Simulation summary

Task: estimate the PW91 result for Ba₂Au₃Sb₃O₈ (space group R32) (2.5 GPa).
Answer: volume per atom 16.3 Å3/atom

Task: estimate the DFT (LDA) result for a sheet of ZrTiSe₄ (-0.8% equibiaxial in-plane strain) (remark: doubtful: it includes the strain energy of another functional's geometry).
Answer: energy relative to the unstrained structure -6.989 meV atom⁻¹

Task: estimate the PBE+D3(BJ) result for hafnium ditelluride (HfTe₂) (space group P3̄m1) (biaxially strained by +2% in the (0001) plane).
Answer: lattice strain Δd/d0 of the (0001) planes -0.895 %

Q: What does DFT (LDA) give for LaAlH₆ (space group R3̄m) (biaxially strained by +1% in the (0001) plane)?
A: The energy relative to the unstrained structure is 0.999 meV atom⁻¹ and the average in-plane normal stress (+ tensile, − compressive) is 1.724 GPa.

Task: estimate the DFT-r2SCAN result for NaCuS (space group P4/nmm).
Answer: G_VRH 28.98 GPa, polycrystalline Young's modulus (Hill) 73.98 GPa, elastic stiffness coefficient c11 108.6 GPa, elastic stiffness coefficient c12 21.63 GPa and elastic stiffness coefficient c13 36.86 GPa

Q: What does DFT-r2SCAN give for SmAsO4 (space group I41/a)?
A: The maximum local spin moment is 4.843 Bohr magnetons.

Q: What does DFT (LDA) give for Au₂PdIn (space group P4/mmm) (biaxially strained by -2% in the (001) plane)?
A: The density of states within about 0.2 eV of the Fermi energy is 0.401 states/eV per atom, the mean magnitude of the group velocity on the Fermi surface is 7.442 10⁵ m/s, the energy relative to the unstrained structure is 2.915 meV atom⁻¹ and the average in-plane normal stress (+ tensile, − compressive) is -1.173 GPa.

Q: What does HSE06@PBE give for Sn₂CdZnO₄ (space group Pm)?
A: The theoretical E_gap is 1.28 eV.

Task: estimate the WC result for Mg₆STe₅ (space group Cm).
Answer: theoretical E_gap 1.81 eV

Task: estimate the Tersoff (force field) result for SiC₃ (space group Imm2) (uniaxially strained by +1% along [100]) (remark: doubtful: it relaxed to a cell whose proportions differ from the given one's by over 8%).
Answer: energy relative to the unstrained structure 15.99 meV atom⁻¹ and uniaxial normal stress (compression negative) 50.42 GPa

Task: estimate the DFT-PBEsol result for GeTiO₄ (space group Cmmm) (at the lattice parameters of GeSiO₄).
Answer: theoretical minimum direct band gap 1.477 eV

Task: estimate the DFT-PBEsol result for InBNAs (space group P3m1).
Answer: ΔHf -0.10 eV atom⁻¹

Q: What does PET-OMat-S (machine-learned potential) give for BaMnSb₂ (space group I4/mmm) (2 GPa)?
A: The volume per atom is 28.8 Å3/atom.
When BaMnSb2 (I4/mmm) at ambient pressure is measured, the volume is 31.22 Å³/atom (diffraction).

Task: estimate the MACE-MPA-0 (machine-learned potential) result for PbCdTe₂ (space group I4/mcm).
Answer: ΔHf -0.30 eV atom⁻¹

Task: estimate the DFT-PBE result for KI (space group Fm-3m).
Answer: volume per atom 46.3 Å3/atom
In experiments on it, the volume is 44.09 Å³/atom (diffraction).

Q: What does DFT (LDA) give for Si₂CGe (space group I4̄2d) (biaxially strained by +2% in the (001) plane)?
A: The volume per atom is 14.8 Å3/atom.